Crystal, Space group, Theory, Result, measured
tetragonal NiSi3P4, I-42m, HSE06, "highest zone-centre vibrational wavenumber from HSE06, excluding the LO shift 524 1/cm; maximum IR mode intensity calculated with HSE06 939 km/mol per formula unit; volume-normalized sum of all IR mode intensities calculated with HSE06 17.68 km/mol per Å³; HSE06 intensity of the strongest IR band as a share of the total IR intensity 39 %; wavenumber of the most intense infrared band calculated with HSE06 517 1/cm", -
FeIrO4, I41md, HSE06, "highest zone-centre vibrational wavenumber from HSE06, excluding the LO shift 781 1/cm", -
triclinic LiCo(PO4)(OH), P-1, HSE06, "highest zone-centre vibrational wavenumber from HSE06, excluding the LO shift 3586 1/cm; maximum IR mode intensity calculated with HSE06 1393 km/mol per formula unit; volume-normalized sum of all IR mode intensities calculated with HSE06 90.30 km/mol per Å³; HSE06 intensity of the strongest IR band as a share of the total IR intensity 19 %; wavenumber of the most intense infrared band calculated with HSE06 1021 1/cm", -
Sr2ZnIrO6, I4/m, HSE06, "highest zone-centre vibrational wavenumber from HSE06, excluding the LO shift 797 1/cm; maximum IR mode intensity calculated with HSE06 3432 km/mol per formula unit; volume-normalized sum of all IR mode intensities calculated with HSE06 85.20 km/mol per Å³; HSE06 intensity of the strongest IR band as a share of the total IR intensity 33 %; wavenumber of the most intense infrared band calculated with HSE06 619 1/cm", -
tetragonal Li2BaSnTe4, I-42m, HSE06, "highest zone-centre vibrational wavenumber from HSE06, excluding the LO shift 280 1/cm; maximum IR mode intensity calculated with HSE06 652 km/mol per formula unit; volume-normalized sum of all IR mode intensities calculated with HSE06 7.01 km/mol per Å³; HSE06 intensity of the strongest IR band as a share of the total IR intensity 35 %", -
CuSiAsS, R3m, HSE06, "highest zone-centre vibrational wavenumber from HSE06, excluding the LO shift 579 1/cm; maximum IR mode intensity calculated with HSE06 403 km/mol per formula unit; volume-normalized sum of all IR mode intensities calculated with HSE06 10.54 km/mol per Å³; HSE06 intensity of the strongest IR band as a share of the total IR intensity 50 %; wavenumber of the most intense infrared band calculated with HSE06 378 1/cm", -
orthorhombic-I ZrO2, -, HSE06+D3, "highest zone-centre vibrational wavenumber from HSE06, excluding the LO shift 816 1/cm; Raman scattering efficiency of the strongest peak above 50 cm⁻¹ (HSE06) 77.1 10⁻⁹ per cm and steradian; HSE06 area fraction of the strongest peak in the Raman spectrum 12 %; HSE06-calculated total Raman efficiency S_tot for shifts above 50 cm⁻¹ without LO lines 652.4 10⁻⁹ per cm and steradian", "ZrO2 (monoclinic, P21/c): highest zone-centre phonon = 753 cm⁻¹ (powder, Raman spectroscopy)"
NiTeO3, Pnma, HSE06, "highest zone-centre vibrational wavenumber from HSE06, excluding the LO shift 719 1/cm; maximum IR mode intensity calculated with HSE06 659 km/mol per formula unit; volume-normalized sum of all IR mode intensities calculated with HSE06 63.62 km/mol per Å³; HSE06 intensity of the strongest IR band as a share of the total IR intensity 18 %", -
orthorhombic Ga2AlN3, Imm2, HSE06, "highest zone-centre vibrational wavenumber from HSE06, excluding the LO shift 718 1/cm; HSE06-calculated scattering efficiency S of the strongest Raman band in the 150–450 cm⁻¹ region 3.7 10⁻⁹ per cm and steradian; HSE06 Raman efficiency summed over all non-longitudinal modes between 150 and 450 cm⁻¹ 9.3 10⁻⁹ per cm and steradian; integrated intensity of the strongest Raman peak between 150 and 450 cm⁻¹ relative to the whole spectrum (HSE06) 4 %; dominant Raman peak position (HSE06, 150–450 cm⁻¹ window) 256 1/cm", -
orthorhombic Ba4GaTaO8, Cmmm, HSE06, "highest zone-centre vibrational wavenumber from HSE06, excluding the LO shift 776 1/cm; maximum IR mode intensity calculated with HSE06 2872 km/mol per formula unit; volume-normalized sum of all IR mode intensities calculated with HSE06 58.27 km/mol per Å³; HSE06 intensity of the strongest IR band as a share of the total IR intensity 23 %; wavenumber of the most intense infrared band calculated with HSE06 364 1/cm", -
Ni2Te3O8, C2/c, HSE06, "highest zone-centre vibrational wavenumber from HSE06, excluding the LO shift 776 1/cm; maximum IR mode intensity calculated with HSE06 1133 km/mol per formula unit; volume-normalized sum of all IR mode intensities calculated with HSE06 50.33 km/mol per Å³; HSE06 intensity of the strongest IR band as a share of the total IR intensity 12 %", -
alpha-HIO3, -, HSE06+D3, "highest zone-centre vibrational wavenumber from HSE06, excluding the LO shift 3212 1/cm; HSE06 intensity of the strongest IR band as a share of the total IR intensity 39 %; maximum IR mode intensity calculated with HSE06 1900 km/mol per formula unit; volume-normalized sum of all IR mode intensities calculated with HSE06 79.44 km/mol per Å³; wavenumber of the most intense infrared band calculated with HSE06 3182 1/cm", -